Benchmark for Ba2CdTeO6 (I4/m)

### Band gap
| source | value | notes |
|---|---|---|
| r²SCAN+rVV10 | 2.00 eV | calculated |
| HSE06 | 3.02 eV | calculated |
| lab | 3.3 eV | powder, diffuse reflectance |